DFT results

With DFT (PBEsol), we obtain for Ti₄Fe₃Re (space group Im3̄m, No. 229) a longitudinal speed of sound in a polycrystal of 6.410 km/s, a transverse speed of sound in a polycrystal of 3.480 km/s and an elastic Debye temperature of 491.0 K. Calculations on zinc blende Si₀.₅Ge₀.₅ ((001) in-plane biaxial strain of -1.5%) with DFT (PBEsol) yield a longitudinal speed of sound in a polycrystal of 6.423 km/s, a transverse speed of sound in a polycrystal of 3.804 km/s and an elastic Debye temperature of 455.9 K. With PET-OMAD-S (machine-learned potential), we obtain for antifluorite Rb₂Te (space group Fm3̄m, No. 225) a longitudinal speed of sound in a polycrystal of 2.477 km/s, a transverse speed of sound in a polycrystal of 1.338 km/s and an elastic Debye temperature of 120.8 K. Calculations on rock salt KI with DFT (PBEsol) yield a longitudinal speed of sound in a polycrystal of 2.519 km/s, a transverse speed of sound in a polycrystal of 1.380 km/s and an elastic Debye temperature of 130.6 K. Experimentally, KI (Fm-3m) has a longitudinal speed of sound of 2.54 km/s (rock salt, single crystal, 298 K, Hill average of single-crystal constants, ultrasonic pulse), a transverse speed of sound of 1.387 km/s (rock salt, single crystal, 298 K, Hill average of single-crystal constants, ultrasonic pulse) and a Debye temperature of 131 K (NaCl structure, 298 K, from elastic constants). With PET-OMAD-S (machine-learned potential), we obtain for TiPtSi (space group F4̄3m, No. 216) a longitudinal speed of sound in a polycrystal of 5.473 km/s, a transverse speed of sound in a polycrystal of 2.752 km/s and an elastic Debye temperature of 360.2 K. Calculations on rock salt BaSe (space group Fm3̄m, No. 225) ((001) in-plane biaxial strain of -2%) with DFT (PBEsol) yield a longitudinal speed of sound in a polycrystal of 3.870 km/s, a transverse speed of sound in a polycrystal of 2.134 km/s and an elastic Debye temperature of 218.5 K. With DFT (PBEsol), we obtain for BN (space group F4̄3m, No. 216) ((001) in-plane biaxial strain of -1.5%) a longitudinal speed of sound in a polycrystal of 16.33 km/s, a transverse speed of sound in a polycrystal of 10.60 km/s and an elastic Debye temperature of 1934 K. Experiment gives unstrained BN (zinc blende, F-43m) a longitudinal speed of sound of 16420 m/s, or 16.42 km/s (average calculated from measured elastic moduli) and a transverse speed of sound of 10780 m/s (average calculated from measured elastic moduli). Experiment gives unstrained BN (zincblende, F-43m) a Debye temperature of 1700 K (derived from infrared spectrum, infrared spectroscopy). Calculations on zinc blende GaP with PET-OMAD-S (machine-learned potential) yield a longitudinal speed of sound in a polycrystal of 5.774 km/s, a transverse speed of sound in a polycrystal of 3.292 km/s and an elastic Debye temperature of 400.6 K. As measured, it has a longitudinal speed of sound of 6.32 km/s (298 K), a transverse speed of sound of 3.75 km/s and a Debye temperature of 444 K (from elastic constants). With PET-OMAD-S (machine-learned potential), we obtain for L21 ScCu₂Ga a longitudinal speed of sound in a polycrystal of 4.689 km/s, a transverse speed of sound in a polycrystal of 2.232 km/s and an elastic Debye temperature of 308.8 K. Calculations on cubic NiP₂ with DFT (PBEsol) yield a longitudinal speed of sound in a polycrystal of 7.708 km/s, a transverse speed of sound in a polycrystal of 4.499 km/s and an elastic Debye temperature of 630.1 K. With DFT (PBEsol), we obtain for zinc-blende ZnSe (space group F-43m) (+1.5% biaxial strain in the (001) plane) a longitudinal speed of sound in a polycrystal of 4.352 km/s, a transverse speed of sound in a polycrystal of 2.319 km/s and an elastic Debye temperature of 273.0 K. Measurements on unstrained ZnSe (F-43m) find a longitudinal speed of sound of 4.58 km/s, a transverse speed of sound of 2.46 km/s and a Debye temperature of 276 K (calorimetric, T→0 limit from published cryogenic heat capacities). With DFT (PBEsol), we obtain for Zr₂VB₆ (space group R3̄m, No. 166) a longitudinal speed of sound in a polycrystal of 9.751 km/s, a transverse speed of sound in a polycrystal of 6.206 km/s and an elastic Debye temperature of 964.0 K. Calculations on rock salt InN (space group Fm3̄m, No. 225) with PET-OMAD-S (machine-learned potential) yield a longitudinal speed of sound in a polycrystal of 5.988 km/s, a transverse speed of sound in a polycrystal of 3.424 km/s and an elastic Debye temperature of 487.1 K. As measured, InN (P63mc) has a Debye temperature of 660 K (298 K). Calculations on cubic antiperovskite Ca₃NSb (under uniaxial strain of +1.2% in the [001] direction) with DFT (PBEsol) yield a longitudinal speed of sound in a polycrystal of 5.855 km/s, a transverse speed of sound in a polycrystal of 3.711 km/s and an elastic Debye temperature of 431.6 K. Calculations on ZB GaAs ((001) in-plane biaxial strain of -1.2%) with DFT (PBEsol) yield a longitudinal speed of sound in a polycrystal of 4.952 km/s, a transverse speed of sound in a polycrystal of 2.846 km/s and an elastic Debye temperature of 334.0 K. Experiment gives unstrained GaAs (F-43m) a longitudinal speed of sound of 5.12 km/s and a transverse speed of sound of 3.35 km/s (single crystal, 300 K, piezoelectrically active shear mode). Experiment gives unstrained GaAs (cubic, F-43m) a Debye temperature of 344 K. With DFT (PBEsol), we obtain for NbMo (space group Pm-3m) a longitudinal speed of sound in a polycrystal of 6.066 km/s, a transverse speed of sound in a polycrystal of 3.056 km/s and an elastic Debye temperature of 402.5 K. In the lab, Nb0.5Mo0.5 (alloy, bcc, Im-3m) shows a Debye temperature of 380 K (calorimetric). Calculations on B1 NbC (under an applied pressure of 7.5 GPa) with PET-OMAD-S (machine-learned potential) yield a longitudinal speed of sound in a polycrystal of 7.874 km/s, a transverse speed of sound in a polycrystal of 4.275 km/s and an elastic Debye temperature of 643.7 K. Measurements on NbC (NaCl type, Fm-3m) at ambient pressure find a Debye temperature of 637 K (298 K, diffraction, X-ray Debye-Waller factors). With DFT (PBEsol), we obtain for ZnGeN₂ (space group R3̄m, No. 166) ((0001) in-plane biaxial strain of +2.4%) a longitudinal speed of sound in a polycrystal of 6.442 km/s, a transverse speed of sound in a polycrystal of 3.425 km/s and an elastic Debye temperature of 531.8 K. Calculations on zinc-blende InP (space group F-43m) with PET-OMAD-S (machine-learned potential) yield a longitudinal speed of sound in a polycrystal of 4.709 km/s, a transverse speed of sound in a polycrystal of 2.577 km/s and an elastic Debye temperature of 291.0 K. When it is measured, the longitudinal speed of sound is 5.13 km/s, the transverse speed of sound is 3.1 km/s (zincblende, 300 K) and the Debye temperature is 321 K (zincblende, 0 K). Calculations on Cr (space group Im-3m) (at 6 GPa) with PET-OMAD-S (machine-learned potential) yield a longitudinal speed of sound in a polycrystal of 7.164 km/s, a transverse speed of sound in a polycrystal of 3.558 km/s and an elastic Debye temperature of 537.0 K. Experiment gives Cr (A2 (bcc), Im-3m) at ambient pressure a longitudinal speed of sound of 6850 m/s (323 K). Experiment gives Cr (Im-3m) at ambient pressure a Debye temperature of 630 K (low-temperature value). Experiment gives Cr (cubic, Im-3m) at ambient pressure a transverse speed of sound of 4.076 km/s (0 K). With DFT (PBEsol), we obtain for ordered CsI₀.₂₅Br₀.₇₅ (space group Im3̄m, No. 229) a longitudinal speed of sound in a polycrystal of 2.410 km/s, a transverse speed of sound in a polycrystal of 1.394 km/s and an elastic Debye temperature of 134.2 K. With DFT (PBE), we obtain for BaB₆ (space group Pm3̄m, No. 221) a longitudinal speed of sound in a polycrystal of 8.587 km/s, a transverse speed of sound in a polycrystal of 5.490 km/s and an elastic Debye temperature of 805.0 K. Measurements on BaB6 (Pm-3m) find a Debye temperature of 824 K. With PET-OMAD-S (machine-learned potential), we obtain for Ta (space group Im3̄m, No. 229) (under an applied pressure of 16 GPa) a longitudinal speed of sound in a polycrystal of 3.911 km/s, a transverse speed of sound in a polycrystal of 1.377 km/s and an elastic Debye temperature of 183.6 K. In experiments on Ta (Im-3m) at ambient pressure, the longitudinal speed of sound is 4.113 km/s (298 K, quasi-isotropic), the transverse speed of sound is 2 km/s (293 K) and the Debye temperature is 240 K (compiled low-temperature limit). With DFT (PBEsol), we obtain for CdO (space group Fm3̄m, No. 225) a longitudinal speed of sound in a polycrystal of 5.088 km/s, a transverse speed of sound in a polycrystal of 2.451 km/s and an elastic Debye temperature of 348.5 K. Measurements on it find a Debye temperature of 415 K (cubic).